First-principles data

Q: What does optB86b-vdW give for SrSn<sub>2</sub>Se<sub>3</sub> (Immm)?
A: The volume is 28 Å³/atom.

Q: What does SevenNet-0 (machine-learned potential) give for La<sub>2</sub>AuSi (Amm2) (remark: without LO-TO splitting)?
A: The top optical phonon is 194 cm-1.

Task: estimate the HSE06 result for Sr<sub>4</sub>Au<sub>4</sub>BiSb<sub>3</sub> (P-43m).
Answer: theoretical band gap 0.0 eV

Q: What does MACE-MPA-0 (machine-learned potential) give for hexagonal perovskite barium nickelate (-0.75% biaxial strain in the (10-10) plane)?
A: The volume is 14 Å³/atom.
As measured, unstrained BaNiO3 (P63/mmc) has a volume of 13.20 Å³/atom (diffraction).

Task: estimate the HSE06 result for TaMo<sub>4</sub> (R-3m) (remark: without LO-TO splitting).
Answer: top optical phonon 257 cm-1

Task: estimate the HSE06 result for BeZn<sub>2</sub>Te<sub>3</sub> (P3m1) (under 1.5 GPa pressure).
Answer: theoretical band gap 2.7 eV

Task: estimate the HSEsol result for Cs2HgBr (Cmcm).
Answer: volume 49 Å³/atom

Task: estimate the LDA result for V<sub>7</sub>Ir (I4/mmm).
Answer: density of states within about 0.2 eV of the Fermi level 0.879 states/eV per atom

Task: estimate the GGA-PBEsol result for ordered Mg<sub>0.25</sub>Hg<sub>0.75</sub>Te (P3m1) (remark: without LO-TO splitting).
Answer: top optical phonon 248 cm-1

Q: What does optB88-vdW give for La4AgAl (P4/mmm)?
A: The density of states within about 0.4 eV of the Fermi level is 1.250 states/eV per atom.

Q: What does vdW-DF-C09 give for BaSrZnMoO<sub>6</sub> (F-43m)?
A: The energy of formation is -2.8 eV/atom.

Task: estimate the PET-OMat-S (machine-learned potential) result for PbSi8C (R3m).
Answer: lowest optical phonon at the zone centre (negative if imaginary) 41.20 cm⁻¹